Calculated properties

wurtzite InN (space group P63mc, hexagonal), +1.5% (0001) biaxial strain / GFN1-xTB (tight binding) (remark: without LO-TO splitting) / highest phonon wavenumber at q = 0 (without LO–TO splitting): 422 cm-1; vs observed: InN (F-43m): highest zone-centre phonon 457 cm⁻¹ (film, Raman scattering)
Na2NiO2 (space group Immm), +2% uniaxial strain along [100] / r2SCAN (remark: without LO-TO splitting) / highest phonon wavenumber at q = 0 (without LO–TO splitting): 607 cm-1
YVB4 (space group Pmmm) / PET-OMAD-S (machine-learned potential) (remark: without LO-TO splitting) / highest phonon wavenumber at q = 0 (without LO–TO splitting): 934 cm-1
h-BN-type MgO / PBE (remark: without LO-TO splitting) / highest phonon wavenumber at q = 0 (without LO–TO splitting): 529 cm-1; vs observed: MgO (rocksalt, Fm-3m): highest zone-centre phonon 396 cm⁻¹ (single crystal, 300 K, infrared spectroscopic ellipsometry)
KCaZrNbO6 (space group F-43m) / AM05 (remark: without LO-TO splitting) / highest phonon wavenumber at q = 0 (without LO–TO splitting): 890 cm-1
alpha-GeTe / r2SCAN (remark: without LO-TO splitting) / highest phonon wavenumber at q = 0 (without LO–TO splitting): 157 cm-1; vs observed: highest zone-centre phonon 123 cm⁻¹ (Raman)
MnWAl2 (space group P4/mmm, tetragonal) / PET-OMat-S (machine-learned potential) (remark: without LO-TO splitting) / highest phonon wavenumber at q = 0 (without LO–TO splitting): 353 cm-1
YScInN3 (space group I4mm, tetragonal) / PBE (remark: without LO-TO splitting) / highest phonon wavenumber at q = 0 (without LO–TO splitting): 561 cm-1